Computed values

- MnO in Cmc2_1, -2% equibiaxial strain in (001): PBEsol (remark: doubtful: it relaxed to a cell whose proportions differ from the given one's by over 8%) magnetization M 0.0 Bohr magnetons per atom
- η-AuSn4 in Ccce, +0.8% equibiaxial strain in (001): HSE03+SOC electronic DOS in a window of about ±0.2 eV centered on the Fermi energy 0.412 states/eV per atom, E_strained − E_unstrained 1.126 meV/atom, mean in-plane stress (negative in compression) 0.784 GPa
- As2CsKMg2 in P4mm: HSE06 volume per atom 30 Å3/atom
- Ni3O6Pt in R3: PBEsol+SOC magnetization M 0.0 Bohr magnetons per atom
- WC-type MoP, +1% equibiaxial strain in (11-20): r2SCAN+rVV10 volume per atom 15 Å3/atom; vs experiment: unstrained MoP (P-6m2): volume 14.35 Å³/atom (diffraction)
- FeSi-type GeRu: r2SCAN theoretical E_gap 0.2 eV; vs experiment: band gap 0.15 eV (B20 cubic, ceramic, electrical resistivity)
- CoNi2Sc3 in P4/mmm: HSE06 magnetization M 0.3 Bohr magnetons per atom
- BeCdS4Zn2 in P3m1: TM (remark: doubtful: the cell isn't fully relaxed) direction-averaged hole mass m_h (harmonic mean) 0.603 m₀
- Ta4RhCu in Cmmm: HSE06 volume per atom 17 Å3/atom
- AuO6ScSr2 in Fm-3m: PBEsol (remark: doubtful) electron band mass 0.52 m₀
- Fr2I5MoO in I4mm: PBEsol+U (remark: not the ground state) theoretical E_gap 1.6 eV
- CsCo2P2 in I4/mmm: PBEsol formation enthalpy -0.6 eV/atom